Calculated properties

At the TPSS level, CaPb2SnTe4 (P4/mmm) (-1.2% biaxial strain in the (001) plane) shows a strain energy E_s of 4.010 meV atom⁻¹ and a mean in-plane stress σ_∥ (positive = tensile) of -1.500 GPa.

At the HLE17 level, BeNaAs (P-6m2, No. 187) shows a calculated min. direct gap of 2.168 eV.

At the HSE06 level, AlMnSi (P4/nmm, No. 129) (remark: doubtful) shows a cell volume per atom of 15.3 Å3/atom.

According to rVV10, nickel monotelluride (R-3m, No. 166) (remark: without LO-TO splitting) has an ω_max(Γ) of 228 cm^-1.

According to rVV10, TeSe2 (R-3m, No. 166) has a cell volume per atom of 29.0 Å3/atom.

According to r2SCAN, L12 Pt3Ti (+1% strain applied along the [111] axis) has a lowest zone-centre optic mode frequency (negative when imaginary) of 94.41 cm^-1.

At the SevenNet-0 (machine-learned potential) level, Cu4SiGeTe6 (Cm) shows a cell volume per atom of 27.1 Å3/atom.

According to PBEsol, TaGe2 (P6422) (on the lattice of TaSi2) (remark: without LO-TO splitting) has an ω_max(Γ) of 293 cm^-1.

According to rVV10, CH2N4 (P1) (at 6 GPa) has an a of 3.218 Å, a b-axis lattice constant of 4.353 Å, a cell parameter along the c axis of 4.832 Å, a ρ_calc of 1.985 g/cc, a mean NN distance of 1.174 Å and a shortest N–X distance (X in the first shell) of 1.070 Å. Experimentally, CH2N4 (P1) has a = 3.725, b = 4.773, c = 4.936 Å (293 K, X-ray diffraction, on the paper's own axes).

At the HISS level, Al3Fe4Si (P4/mmm, No. 123) (remark: without LO-TO splitting) shows an ω_max(Γ) of 440 cm^-1.

At the SG4 level, chalcopyrite cadmium tin diarsenide (I-42d, No. 122) shows a lowest zone-centre optic mode frequency (negative when imaginary) of 34.52 cm^-1.

At the r2SCAN level, Zn3C (R-3m, No. 166) shows a density of states N(E) averaged over approximately E_F ± 0.2 eV of 0.313 states/eV per atom, a ⟨v_F⟩ of 8.403 10⁵ m/s, a free-carrier plasma energy averaged over all directions of 7.174 eV, a basal-plane Drude plasma energy ħω_p of 7.622 eV, a c-axis unscreened plasma energy of 6.181 eV and a ⟨ρλ⟩ (orientational average) of 9.389 10⁻¹⁶ Ω m².

At the PET-MAD-S 1.6 (machine-learned potential) level, Ag2RhMg3 (P4/mmm, No. 123) shows a heat of formation of -0.35 eV per atom.

At the PBEsol level, Al3Ru4Ti (P4/mmm, No. 123) shows a ρ(300 K) of 12.4 uOhm cm.

At the BLYP level, CdZnBeTe3 (Cc, No. 9) (remark: doubtful: it includes the strain energy of another functional's geometry) shows a heat of formation of -0.47 eV per atom.

According to HSE06, BiAl2Ga2Sb3 (C2, No. 5) (remark: doubtful: it includes the strain energy of another functional's geometry) has a mixing enthalpy with respect to I-42d GaAlBi2 and I-42d GaAlSb2 of 3.960 meV atom⁻¹.